Computed values

W3ReMn8 (P3m1) by OFR2 -> cell volume per atom 11.9 Å3/atom
tetradymite-type Bi2Te2Se, +0.75% [1-100] uniaxial strain by r2SCAN+D3(BJ) -> cell volume per atom 33.0 Å3/atom
Li (I4/mmm) by r2SCAN -> cell volume per atom 21.0 Å3/atom; vs observed: Li (Im-3m): volume = 21.61 Å³/atom (293 K, diffraction)
Hf3NbO8 (Cmmm), +1.5% [010] uniaxial strain by PBEsol -> cell volume per atom 10.6 Å3/atom